Computed values

According to rVV10, montroydite (HgO) (Pnma) (remark: doubtful) has an a-axis lattice constant of 6.767 Å, an average nearest-neighbor distance ⟨d$_{NN}$⟩ of 2.077 Å and an average distance between Hg and its 2 nearest neighbours of 2.080 Å. When HgO (Pnma) is measured, a = 6.612, b = 5.52, c = 3.521 Å (on the paper's own axes).
According to DFT (PBEsol), GeSe2O6 (P21/c) (-0.5% biaxial strain in the (100) plane) has a calculated E$_{g}$ of 4.03 eV. When unstrained GeSe2O6 (P21/c) is measured, the band gap is 5.27 eV (powder, optical diffuse reflectance).
According to optPBE-vdW, ZrPt$_{2}$Ni (P4/mmm) has an average DOS within approximately ±0.2 eV of the Fermi level of 0.305 states/eV per atom, a mean Fermi speed of 2.522 10⁵ m/s, a VRH shear modulus G of 88.03 GPa, a Hill Young's modulus E$_{H}$ of 230.1 GPa, an elastic modulus C$_{11}$ of 284.4 GPa and an elastic modulus C$_{12}$ of 156.7 GPa.
According to DFT (r2SCAN), Al$_{5}$N$_{3}$P$_{2}$ (R$\bar{3}$m) has an average DOS within approximately ±0.2 eV of the Fermi level of 0.162 states/eV per atom.
At the r2SCAN+D3(BJ) level, Bi2Se2IBr (Pm) shows a directional harmonic mean hole mass ⟨1/m$_{h}$*⟩⁻¹ of 2.551 mₑ.
According to DFT (PBEsol), Na$_{2}$ScInI$_{6}$ (R3) has a conduction-band effective mass of 1.01 mₑ.
At the evGW0@r2SCAN level, RbLiCd$_{3}$O$_{4}$ (Cm) (under uniaxial strain of +1% in the [010] direction) shows a calculated minimum direct band gap of 1.978 eV.
According to DFT (PBEsol), manganese hexafluorotitanate (MnTiF$_{6}$) (Fm$\bar{3}$m) has a net magnetization of 0.62 μ_B/atom.
According to vdW-DF-cx, Hg$_{2}$Ga$_{2}$O$_{5}$ (R3m) has a calculated E$_{g}$ of 0.00 eV.
At the B3LYP level, Cu$_{2}$SiS$_{3}$ (Cmc2$_{1}$) (under uniaxial strain of +1% in the [100] direction) shows a calculated E$_{g}$ of 2.74 eV. In the lab, unstrained Cu2SiS3 (phase not stated) shows a band gap of 2.56 eV.
At the DFT (PBEsol) level, YScZr (P3m1) shows an a-axis lattice constant of 3.283 Å, a c lattice constant of 8.067 Å, a crystallographic density D$_{x}$ of 4.963 g/cm³ and an average nearest-neighbor distance ⟨d$_{NN}$⟩ of 3.176 Å.
At the DFT (r2SCAN) level, CuPdP (P4/nmm) shows a V/N of 13.6 Å3/atom.
At the N12 level, hcp Pb (P63/mmc) shows an average DOS within approximately ±0.2 eV of the Fermi level of 0.554 states/eV per atom and a mean Fermi speed of 11.55 10⁵ m/s.
At the PET-OMAD-S (machine-learned potential) level, CsCl-type RhY shows a VRH shear modulus G of 31.32 GPa, a Hill Young's modulus E$_{H}$ of 85.85 GPa, an elastic modulus C$_{11}$ of 142.4 GPa, an elastic modulus C$_{12}$ of 94.40 GPa, an elastic modulus C$_{44}$ of 37.42 GPa and a Poisson's ratio (Hill) of 0.370.
At the PET-MAD-S 1.6 (machine-learned potential) level, Ca$_{3}$PBr$_{3}$ (Pm$\bar{3}$m) shows a bulk elastic modulus of 38 GPa.
According to TPSSh, Ag$_{2}$Zn$_{2}$TeO$_{6}$ (C2/m) has a calculated minimum direct band gap of 1.576 eV.
At the DFT (r2SCAN) level, Li2MgHgF6 (R3) (+2% uniaxial strain along [0001]) shows a mean lateral strain ε$_{lat}$ of -0.410 %.
At the hybrid DFT (HSE06) level, InAl$_{2}$GaP$_{3}$As (Amm2) shows a crystallographic density D$_{x}$ of 3.780 g/cm³, an average nearest-neighbor distance ⟨d$_{NN}$⟩ of 2.398 Å, an a-axis lattice constant of 3.981 Å, a cell parameter along the b axis of 7.976 Å, a c lattice constant of 11.24 Å and an average distance between Ga and its 4 nearest neighbours of 2.427 Å.
At the MACE-MPA-0 (machine-learned potential) level, MnCo$_{2}$Al$_{4}$ (R$\bar{3}$m) (remark: not the ground state) shows a VRH shear modulus G of 77.92 GPa, a Hill Young's modulus E$_{H}$ of 195.2 GPa, an elastic modulus C$_{11}$ of 242.8 GPa, an elastic modulus C$_{12}$ of 87.60 GPa, an elastic modulus C$_{13}$ of 63.30 GPa and an elastic modulus C$_{33}$ of 269.6 GPa.
According to r2SCAN+D3(BJ), LuHI (R$\bar{3}$m) has a V/N of 21.6 Å3/atom.
According to hybrid DFT (HSE06), MgZnO2 (P4/nmm) (2 + 2 superlattice) has a calculated E$_{g}$ of 3.82 eV. Experimentally, MgZnO2 (alloy, P63mc) has a band gap of 4.5 eV (film).
According to r2SCAN+D3(BJ), copper diselenite (CuSe$_{2}$O$_{5}$) (C2/c) (remark: not the ground state) has a largest on-site spin moment of 0.671 μ_B. In the lab, it shows an ordered moment of 0.52 μB (monoclinic, single crystal, for Cu, 6 K, single-crystal neutron diffraction).
At the DFT (r2SCAN) level, ScPdNiGa (F$\bar{4}$3m) shows a V/N of 14.8 Å3/atom.
At the PET-OMat-S (machine-learned potential) level, GaAlP$_{2}$ (P$\bar{4}$m2) (under uniaxial strain of +3% in the [100] direction) shows a strain energy E$_{s}$ of 6.942 meV/atom and a uniaxial normal stress (compression negative) of 3.506 GPa.
According to evGW0@PBEsol, Na$_{2}$PbCdCl$_{6}$ (R3) (under uniaxial strain of +0.5% in the [1$\bar{1}$00] direction) has a calculated E$_{g}$ of 5.56 eV.
At the HSE06+BSE level, BaSrCaSeO$_{6}$ (F$\bar{4}$3m) shows an E$_{b}$ (lowest direct exciton) of 1.050 eV and a RI at 589 nm (incl. excitons) of 1.978.
According to hybrid DFT (HSE06), chalcopyrite magnesium germanium arsenide has a V/N of 24.7 Å3/atom.
According to DFT (r2SCAN), IrAsTe (Pca2$_{1}$) has a formation energy per atom of -0.50 eV per atom.
According to r2SCAN+D4, Rb$_{2}$Ca$_{2}$SbBi (P4mm) (under uniaxial strain of +3% in the [100] direction) (remark: without LO-TO splitting) has a highest phonon wavenumber at q = 0 (without LO–TO splitting) of 195 cm^-1.
At the DFT (PBEsol) level, SrZrN$_{2}$ (R$\bar{3}$m) shows a formation energy per atom of -1.49 eV per atom.
According to PET-OMAD-S (machine-learned potential), Hf$_{2}$GaC (R3m) has a lowest optical phonon frequency at Γ (imaginary shown as negative) of 94.00 cm^-1.
At the PET-OMat-S (machine-learned potential) level, K$_{2}$LiIrBr$_{6}$ (P$\bar{3}$m1) shows a bulk elastic modulus of 11 GPa.